Simulation summary

Task: estimate the DFT-r2SCAN result for a sheet of InSe (+1.6% uniaxial strain along a shortest lattice vector) (remark: doubtful).
Answer: orientationally averaged effective hole mass (harmonic average) 4.100 m_0

In experiments on unstrained NaNbO3 (Pbcm), the smallest direct gap is 4.45 eV (295 K, spectroscopic ellipsometry).
Q: What does GLLB-SC give for NaNbO3 (sodium niobate) in P4mm, No. 99 (+3.6% shear strain between [001] and [110])?
A: The calculated smallest valence-to-conduction band gap at the same k-point is 5.028 eV.

Task: estimate the HSE06@PBE result for AlBN2 in P-4m2, No. 115 (-1.5% biaxial strain in the (110) plane).
Answer: calculated smallest valence-to-conduction band gap at the same k-point 4.354 eV

Q: What does DFT-HSE06 give for SnGe4Se4Te in R3m?
A: The calculated band gap is 0.43 eV.